Calculated properties

LDA predicts that tetragonal RuNiSi$_2$ in P4/mmm has a density of states within about 0.2 eV of the Fermi energy of 0.346 states/eV per atom and a mean Fermi speed of 4.796 10⁵ m/s.
PBEsol+D3 gives LiHgAs in F-43m a lowest optical-branch frequency at the BZ center (negative for an imaginary mode) of 142.4 cm-1.
LDA predicts that rock-salt PbSe has a G$_{Hill}$ of 31.69 GPa, an E$_{VRH}$ of 80.66 GPa, an elastic stiffness constant C$_{11}$ of 150.2 GPa, an elastic stiffness constant C$_{12}$ of 13.56 GPa, an elastic stiffness constant C$_{44}$ of 17.85 GPa and a ν (Hill average) of 0.273. Experiment gives PbSe (Fm-3m) a shear modulus of 25.9 GPa (clausthalite), a Young's modulus of 65.2 GPa (300 K, ultrasonic pulse-echo), a C11 of 123.7 GPa (300 K), a C12 of 19.3 GPa (rock salt, 298 K), a C44 of 15.53 GPa (cubic, single crystal, 298 K) and a Poisson's ratio of 0.291 (isotropic average of measured elastic constants).
PBEsol gives tetragonal LuAsO$_4$ in I4$_1$/amd an E$_f$ of -2.42 eV per atom.